Calculated properties

Calculations on Ni3In in Pm-3m with HISS yield a volume of 13 Å³ per atom.

With DFT (PBEsol), we obtain for ZnPb3Te4 in P-43m a volume of 41 Å³ per atom.

With DFT (PBEsol), we obtain for Ba3Sc2Cu2O5S2 in I4/mmm, No. 139 (uniaxial strain ε = -2.25% along [001]) a volume of 16 Å³ per atom.

With GFN1-xTB (tight binding), we obtain for ordered AlP0.8As0.2 in I-4m2, No. 119 a volume of 21 Å³ per atom.

Calculations on AuAgSn in Imm2, No. 44 with DFT (r2SCAN) yield a volume of 22 Å³ per atom.

Calculations on AlBP2 in Cm with DFT (r2SCAN) yield a volume of 16 Å³ per atom.

With hybrid DFT (HSE06), we obtain for RbAgH3 in I4/mmm, No. 139 a volume of 17 Å³ per atom.

Calculations on WHfMo2S8 in P-6m2 with rVV10 yield a volume of 19 Å³ per atom.

Calculations on Au2CaSnSe2Te2 in C2, No. 5 with DFT (r2SCAN) (remark: doubtful: the cells may differ in a second way, such as a distortion that only some of them made, so their differences needn't come from the stated change) yield a volume of 32 Å³ per atom.

With PET-MAD-S 1.6 (machine-learned potential), we obtain for ordered Ga0.375Al0.625N in P3m1, No. 156 a volume of 11 Å³ per atom.

With EAM (force field), we obtain for Ta2Pd in P4/nmm, No. 129 a volume of 17 Å³ per atom.

Calculations on Rh3In in P63/mmc, No. 194 with r2SCAN+SOC yield a volume of 15 Å³ per atom.

Calculations on CaCdO2 in R-3m, No. 166 with vdW-DF-cx yield a volume of 13 Å³ per atom.

With DFT (r2SCAN), we obtain for Ba2CaPbS4 in P2/m, No. 10 a volume of 29 Å³ per atom.

Calculations on TiTe2 in Cm, No. 8 with r2SCAN+D3(BJ) yield a volume of 28 Å³ per atom. In experiments on TiTe2 (P-3m1), the volume is 26.76 Å³/atom (diffraction).

Calculations on cristobalite-type BAsO4 with hybrid DFT (HSE06) yield a volume of 12 Å³ per atom. Experimentally, BAsO4 (I-4) has a volume of 11.26 Å³/atom (diffraction).